## Mn1 P1 V1 (space group P4/nmm)
PBE results
magnetization M: 0.35 μ_B/atom

## spinel CdCr2S4
PBEsol0 results
calculated max. energy gap near EF: 2.555 eV
calculated highest occupied to lowest unoccupied eigenvalue gap: 2.555 eV
maximum atom-resolved spin moment: 2.876 Bohr magnetons
lab value: optical gap = 1.57 eV (spinel, absorption edge), ordered moment = 3 μB (normal cubic spinel, single crystal, for Cr, 2 K, SQUID magnetometry)

## AlBNAs (space group Cm), (010) surface, 5.3 Å film
PBEsol results
remark: doubtful: the cells may differ in a second way, such as a distortion that only some of them made, so their differences needn't come from the stated change
ionization potential: 5.26 eV

## chalcopyrite ZnSnP2(110) (space group I-42d), film 4.0 angstroms in thickness
PBE results
remark: doubtful: it includes the strain energy of another functional's geometry
surface energy γ: 0.63 J/m^2

## CaF2-type CoSi2(111), film 12.3 angstroms in thickness
r2SCAN results
WF: 5.15 eV
lab value: CoSi2 (Fm-3m): work function = 4.62 eV (polycrystal)

## Cs2 Se4 Si1 (space group P-1), point defect Ga_{Si}, 1 out of 4
PBEsol results
energy of substitution: 0.94 eV

## GaAlN2, (11-20) film, about 8 Å thick, with In for the outermost Al
PBEsol results
ionization potential: 5.53 eV

## wurtzite ZnO(10-10), film 5.6 angstroms in thickness
LDA results
ionization potential: 6.28 eV
lab value: ionisation energy = 7.82 eV ((10-10) face)

## Na4SeSO8 (space group F222), N substituting for O (4-fold site), 1 in 16
r2SCAN results
lattice parameter a: 6.021 Å
unit-cell edge length b: 9.966 Å
c-axis lattice parameter: 12.44 Å
avg. dopant–NN distance: 1.730 Å
volume change per atom: 1.287 %

## Li1 Sc1 Te4(001) (space group P21/c), film 3.5 angstroms in thickness
PBEsol results
remark: doubtful: the gap is so narrow that the bands may be crossed or inverted
calculated smallest valence-to-conduction band gap at the same k-point: 0.307 eV

## ordered In0.5Al0.5Sb (space group P-4m2), point defect S_{Sb}, 1 out of 16
PBEsol results
remark: doubtful: it includes the strain energy of another functional's geometry
energy of substitution: -0.57 eV

## Ta4WC5 (space group I4/m), (100) surface, 3.5 Å film
PBE results
remark: doubtful
density of states within about 0.2 eV of the Fermi energy: 0.334 states/eV per atom